trigonal MoSTe (P-3m1), ultrathin sheet, 2L; HSE06@PBE; calculated direct band gap: 1.940 eV
monoclinic HfZrO4 (Pc); DFT (PBEsol); cell volume per atom: 11.1 Å^3/atom
monoclinic Mo2Te3S (Cm), ultrathin sheet, 1-layer; r2SCAN meta-GGA (remark: doubtful); CBM depth below vacuum: 3.68 eV
hexagonal Ti2SiGe(11-20) slab (P-6m2), film 7.0 angstroms in thickness; DFT (PBEsol); avg. NN distance rNN: 2.444 Å; film thickness measured between the outermost atomic centers: 5.272 Å; separation of the closest pair of atoms: 2.390 Å
tetragonal IrPtAl2(110) slab (P4/mmm), film 6.1 angstroms in thickness; DFT (PBE); density of states within about 0.2 eV of the Fermi energy: 0.604 states/eV per atom
cubic Rb2ScInF6 (Fm-3m); GW (G0W0 from PBEsol); calculated electronic band gap: 6.35 eV
ilmenite-type CdSnO3; DFT (PBE); calculated direct band gap: 1.392 eV [observed: band gap 3.07 eV (ilmenite)]
w-BN(11-20) slab (P63mc), film 7.7 angstroms in thickness; non-SCC DFTB+LJ (tight binding); γ_surf: 1.46 J/m2
tetragonal NiCuAl2 (P4/mmm); DFT (PBE); density of states within about 0.4 eV of the Fermi energy: 0.236 states/eV per atom
ScNbS2Se2 (C2/m); PBE+D3(BJ); calculated electronic band gap: 0.00 eV
orthorhombic HfO2(010) slab (P21212), film 7.7 angstroms in thickness; HSEsol; calculated direct band gap: 3.216 eV [observed: bulk HfO2 (phase not stated): smallest direct gap 5.9 eV]
monoclinic Na3LiH8O4Cl4 (C2/m); DFT (PBE) (remark: doubtful); directionally averaged hole effective mass (harmonic mean): 2.853 m_0
monoclinic NbWTe4 (Cm), ultrathin sheet, 1-layer; PBE+D3(BJ); vacuum work function: 4.91 eV
antifluorite Mg2Sn (Fm-3m), (110) surface, 9.5 Å film; DFT (PBEsol); CBM depth below vacuum: 3.49 eV
rhombohedral InAl4P3As2(11-20) slab (R3m), film 6.0 angstroms in thickness; DFT (PBE); γ_surf: 0.77 J/m2
rhombohedral SrNb3O6 (R3m); r2SCAN meta-GGA; cell volume per atom: 12.0 Å^3/atom
monoclinic Sc2In2AlGaN6 (Pm); MACE-MPA-0+D3(BJ) (machine-learned potential); K0: 214 GPa
B31 NiSi(001) slab, film 11.2 angstroms in thickness; DFT (PBE); density of states within about 0.2 eV of the Fermi energy: 0.405 states/eV per atom
LaB2C2 (P4/mbm); DFT (PBE); density: 5.274 g cm⁻³; avg. NN distance rNN: 1.798 Å; a: 5.402 Å; c-axis length: 3.983 Å; mean separation ⟨d⟩ between lanthanum and its 16 closest neighbors: 2.865 Å [observed: a = 5.402, c = 3.959 Å (diffraction)]
Fe2Ni (I4/mmm), (110) surface, 7.0 Å film; DFT (PBE); avg. NN distance rNN: 2.457 Å; film thickness measured between the outermost atomic centers: 5.227 Å; separation of the closest pair of atoms: 2.443 Å
tetragonal WS3 (P4/ncc), ultrathin sheet, 1-layer; DFT-LDA; ionization potential: 6.01 eV
Ta2NbVN4 (Amm2); SevenNet-0 (machine-learned potential); polycrystalline transverse sound velocity: 3.491 km/s; θD^el: 529.7 K
BaCaSb4 (Pm), neutral Ca-on-Sb antisite (site 1 of 4), 24-atom cell; revPBE+D3(BJ); density of states within about 0.4 eV of the Fermi energy: 0.326 states/eV per atom
tetragonal Ba2RuNbO6 (P4/mmm), nitrogen on the oxygen site (N_O) (next to 2 Nb), 16.7% N substitution; WC (remark: doubtful); total magnetic moment per cell: 1.289 μ_B; largest on-site spin moment: 0.783 μ_B